{"formula": "ordered Hf0.75Zr0.25PdGe", "sg": "Pm", "xc": "DFT (r2SCAN)", "lattice constant a [Å]": 6.665, "lattice constant b [Å]": 3.939, "lattice constant c [Å]": 7.704, "density [g/cm³]": 11.03, "mean distance to the nearest neighbour [Å]": 2.607, "β of the conventional cell [°]": 90.04}
{"formula": "ZrPt2Se4Te2", "sg": "Cm", "xc": "r2SCAN+D3(BJ)", "lattice constant a [Å]": 19.08, "lattice constant b [Å]": 3.811, "lattice constant c [Å]": 6.029, "density [g/cm³]": 7.974, "mean distance to the nearest neighbour [Å]": 2.584, "β of the conventional cell [°]": 90.81}
{"formula": "cubic antiperovskite Ca3GeO", "xc": "DFT (r2SCAN)", "lattice constant a [Å]": 4.715, "density [g/cm³]": 3.308, "mean distance to the nearest neighbour [Å]": 2.553, "shortest distance from O to its first shell of neighbours [Å]": 2.358, "longest distance from O to its first shell of neighbours [Å]": 2.358, "experimental value": "a = 4.728 Å (diffraction)"}
{"formula": "Pt3SSe3Te2", "sg": "Cm", "case": "-1% equibiaxial strain in (001)", "xc": "DFT-PBEsol", "lattice constant a [Å]": 19.64, "lattice constant b [Å]": 3.788, "lattice constant c [Å]": 5.067, "density [g/cm³]": 9.774, "mean distance to the nearest neighbour [Å]": 2.506, "shortest distance from S to its first shell of neighbours [Å]": 2.374}
{"formula": "PdAu2In", "sg": "P3m1", "case": "-1.5% [11-20] uniaxial strain", "xc": "DFT (r2SCAN)", "lattice constant a [Å]": 3.137, "lattice constant c [Å]": 8.694, "density [g/cm³]": 14.02, "mean distance to the nearest neighbour [Å]": 2.778, "shortest distance from In to its first shell of neighbours [Å]": 2.726, "longest distance from In to its first shell of neighbours [Å]": 3.137}
{"formula": "IrCo3Ni2", "sg": "Amm2", "xc": "DFT (r2SCAN)", "lattice constant a [Å]": 4.101, "lattice constant b [Å]": 2.568, "lattice constant c [Å]": 12.99, "density [g/cm³]": 11.81, "mean distance to the nearest neighbour [Å]": 2.471}
{"formula": "CdZrSi2O7", "sg": "C2", "case": "-4.5% uniaxial strain along [100]", "xc": "hybrid DFT (HSE06)", "lattice constant a [Å]": 6.506, "lattice constant b [Å]": 8.767, "lattice constant c [Å]": 4.813, "density [g/cm³]": 4.613, "mean distance to the nearest neighbour [Å]": 1.715, "shortest distance from Cd to its first shell of neighbours [Å]": 2.201}
{"formula": "Co6HfTaTiSi6", "sg": "Fmm2", "case": "at p = 5 GPa", "xc": "DFT (r2SCAN)", "lattice constant a [Å]": 5.106, "lattice constant b [Å]": 9.517, "lattice constant c [Å]": 15.31, "density [g/cm³]": 8.296, "mean distance to the nearest neighbour [Å]": 2.306, "shortest distance from Co to its first shell of neighbours [Å]": 2.176}
{"formula": "Zr6In2N", "sg": "P4/mmm", "case": "-0.5% [110] uniaxial strain", "xc": "DFT (r2SCAN)", "lattice constant a [Å]": 4.484, "lattice constant c [Å]": 9.012, "density [g/cm³]": 7.248, "mean distance to the nearest neighbour [Å]": 2.661, "shortest distance from Zr to its first shell of neighbours [Å]": 2.242, "longest distance from Zr to its first shell of neighbours [Å]": 3.181}
{"formula": "LaCr2Si2", "sg": "I4/mmm", "case": "-1.6% [110] uniaxial strain", "xc": "DFT-PBEsol", "lattice constant a [Å]": 3.989, "lattice constant c [Å]": 10.73, "density [g/cm³]": 5.815, "mean distance to the nearest neighbour [Å]": 2.563, "shortest distance from La to its first shell of neighbours [Å]": 3.078, "longest distance from La to its first shell of neighbours [Å]": 3.344}
{"formula": "HfTaSe4", "sg": "P-3m1", "case": "+1.5% biaxial strain in the (0001) plane", "xc": "r2SCAN+D3(BJ)", "lattice constant a [Å]": 3.675, "lattice constant c [Å]": 12.35, "density [g/cm³]": 7.766, "mean distance to the nearest neighbour [Å]": 2.638, "shortest distance from Se to its first shell of neighbours [Å]": 2.627, "longest distance from Se to its first shell of neighbours [Å]": 2.648}
{"formula": "C6H2B2Cl2Se4", "sg": "P-1", "xc": "r2SCAN+D3(BJ)", "lattice constant a [Å]": 4.120, "lattice constant b [Å]": 7.370, "lattice constant c [Å]": 10.28, "density [g/cm³]": 2.619, "mean distance to the nearest neighbour [Å]": 1.528}